First-principles data

Ni5In2Pb (I4/mmm) by r²SCAN → V/N 14.4 Å³ per atom
Ca2MgCo2 (Immm) by HSE06 (remark: doubtful: the run may have ended in a false, metastable or unconverged electronic or spin state) → net magnetization 0.64 Bohr magnetons per atom
Cd5Se2Te5Zn2 (R3m), +2.4% uniaxial strain along [0001] by SevenNet-0 (machine-learned potential) → E(ε) − E(0) 2.589 meV atom⁻¹, uniaxial normal stress (compression negative) 1.081 GPa
Al2BaGeO6 (R-3) by r²SCAN → elastic tensor component C33 216.4 GPa, elastic tensor component C44 22.57 GPa, ν_H 0.293
ordered ScW0.5Mo0.5 (P4mm) by RPA@r²SCAN → E_form 0.10 eV/atom
Al2C3Cr5 (R-3m) by BEEF-vdW → density of electronic states g(E) within roughly 0.2 eV on either side of the Fermi level 0.908 states/eV per atom, spin polarization near E_F 27.52 %, highest spin moment of any atom 1.051 μ_B
HfTa2TiO8 (P2/m) by r²SCAN → length of lattice vector a 4.791 Å, lattice constant b 3.098 Å, c-axis length 9.529 Å, density ρ 8.411 g/cm³, average nearest-neighbor distance 2.006 Å, conventional unit-cell parameter β 90.78 degrees
BaLi2O4Si (I-42m), +2% biaxial strain in the (100) plane by PBEsol+D3(BJ) → V/N 12.2 Å³ per atom [lab value: unstrained BaLi2O4Si (P63cm): volume 12.55 Å³/atom (298 K, diffraction)]